BaSrPt (No. 216); r²SCAN, for the best-conducting or the mean polarisation (remark: above a zero of ε1 at 0.23 eV that is too damped to count); lowest plasmon energy for the most conductive or the average polarisation 2.53 eV
CsSCN (No. 62); r²SCAN; heat of formation -0.6 eV/atom; vs measured: formation enthalpy -50 kcal/mol (298 K, thiocyanate)
LuInSn2 (P4/mmm); r²SCAN+rVV10; mass density 9.00 g/cc; signed distance to the hull of all other phases (positive above) 48 meV/atom; energy of cohesion 3.92 eV/atom; D(E$_F$) 0.44 per eV per atom
Mg$_2$ZnGa$_2$ (No. 139); r²SCAN; heat of formation 0.0 eV/atom
YCo$_2$Si$_2$ (No. 139); r²SCAN; lowest principal value of ρ$_e$-ph at 300 K from the r2SCAN functional 7.88 μΩ-cm; ρ$_{max}$/ρ$_{min}$ over crystal directions in r2SCAN 2.09; ρ$_{ph}$(77 K) from Ziman's resistivity formula 1.20 μΩ-cm; temperature coefficient of the phonon-limited resistivity at 300 K in r2SCAN 0.404 % per K; r2SCAN Drude scattering time τ at 300 K 24.2 fs; r2SCAN plasma frequency 4.09 eV
Cd$_3$(BO$_3$)$_2$ (No. 167); r²SCAN+rVV10; average effective mass of the heavier carrier 6.22 m₀; ⟨m*⟩(heavier carrier)/⟨m*⟩(lighter carrier) 17.92
Bi$_2$TeO$_4$Br$_2$ (No. 139); r²SCAN+rVV10; calculated electronic band gap 1.6 eV
CsBa$_2$I$_4$Cl (No. 140); r²SCAN+rVV10; total magnetic moment per atom 0.0 μB per atom
Y$_8$C$_3$I$_9$ (No. 12); r²SCAN+rVV10; total magnetic moment per atom 0.0 μB per atom
PdSbAs (No. 198); linear response in PBEsol; EPC constant λ 0.26
NaVMoO$_6$ (No. 7); r²SCAN; total magnetic moment per atom 0.0 μB per atom
NdZn2 (Imma); r²SCAN; heat of formation -0.4 eV/atom
NaNbMoO$_6$ (No. 8); r²SCAN (remark: without LO-TO splitting); highest phonon wavenumber at q = 0 (without LO–TO splitting) 959 cm^-1
half-Heusler TiPdSb, compare: mixture; RPBE; GGA-RPBE atomic volume 20.83 A^3/atom; energy of formation E$_f$ at the RPBE level -0.467 eV/atom; RPBE max. site moment 0.69 μ_B
SbSeBr (No. 62); r²SCAN+rVV10; calculated Kane energy parameter of the lowest vertical band-to-band transition 0.15 eV
MnRuAs (No. 129); r²SCAN; degree of spin polarization of the current 0.0 %; smallest principal value of the plasma frequency tensor 0.94 eV; intraband plasma frequency maximised over crystal directions 2.72 eV; product of bulk resistivity and electron mean free path 30.8 10⁻¹⁶ Ω m²; best-axis ρλ product 22.8 10⁻¹⁶ Ω m²; resistivity × electron MFP, worst axis 102.1 10⁻¹⁶ Ω m²
Zn$_2$PI (No. 122); r²SCAN+rVV10; hydrostatic piezoelectric coefficient d$_h$ 0.0 pC/N; max. piezoelectric shear coefficient d$_{shear}$ 11.5 pC/N; maximum thickness-shear electromechanical coupling coefficient k² 3.0 %
CdGeSeBr$_2$ (No. 63); r²SCAN; total magnetic moment per atom 0.0 μB per atom
chalcopyrite MgSiP$_2$ (No. 122); r²SCAN+rVV10; heat of formation -0.5 eV/atom
LaNi2P2 (I4/mmm); phonons alone in PBEsol, at 300 K; electron mean free path at 300 K 7.8 nm
CsAlSiO4 (F-43m); r²SCAN; mass density 3.57 g/cc; signed distance to the hull of all other phases (positive above) 48 meV/atom; energy of cohesion 5.89 eV/atom
TiRhZn (No. 123); GGA-PBE; V/N 15 A^3/atom
SrPd3Tl2 (P6mm); r²SCAN; phonon-limited resistivity along the most conductive direction at 300 K 3.88 μΩ-cm; resistivity anisotropy ρ$_{max}$/ρ$_{min}$ 7.65; phonon-limited resistivity at 77 K from the Ziman formula (r2SCAN) 1.98 μΩ-cm; temperature coefficient of the phonon-limited resistivity at 300 K in r2SCAN 0.34 % per K; r2SCAN Drude scattering time τ at 300 K 23.2 fs; r2SCAN plasma frequency 4.78 eV
ZrCuSi$_2$ (No. 129); phonons alone in r²SCAN, at 300 K; r2SCAN electron mean free path at 300 K 7.8 nm
YbZnGaH (P4/nmm); GGA-PBE; total magnetic moment per atom 0.0 μB per atom
LiNi$_2$P$_2$ (No. 139); r²SCAN; r2SCAN plasma frequency 4.52 eV; 300 K resistivity of 8-nm-wide square nanowires calculated with the r²SCAN functional 34.0 μΩ-cm; phonon-limited resistivity at 77 K from the Ziman formula (r2SCAN) 2.74 μΩ-cm; temperature coefficient of the phonon-limited resistivity at 300 K in r2SCAN 0.39 % per K; Drude relaxation time at 300 K 11.4 fs; ρ$_{max}$/ρ$_{min}$ over crystal directions in r2SCAN 1.2
defect chalcopyrite CdGa2Te4 (I-4); r²SCAN+rVV10 (remark: without LO-TO splitting); highest phonon wavenumber at q = 0 (without LO–TO splitting) 218 cm^-1; vs measured: highest zone-centre phonon 234 cm⁻¹ (Raman scattering)
anatase TiO$_2$ (No. 141); PBEsol, quasi-harmonic to first order; c-axis coefficient of thermal expansion α$_c$ at 300 K calculated with PBEsol 3.9 ppm/°C; vs measured: linear thermal expansion coefficient 8.19 10⁻⁶/K (anatase, along c, 313 K)
NaLaBiSb (No. 129); r²SCAN+rVV10; total magnetic moment per atom 0.0 μB per atom
Mg$_4$Rh$_7$As$_6$ (No. 229); r²SCAN; V/N 16 A^3/atom; vs measured: volume 15.43 Å³/atom (diffraction)
K3VO4 (P213); r²SCAN; mass density 2.73 g/cc; signed distance to the hull of all other phases (positive above) 17 meV/atom; energy of cohesion 4.68 eV/atom
Zr(SeO$_3$)F$_2$ (No. 62); r²SCAN; V/N 14 A^3/atom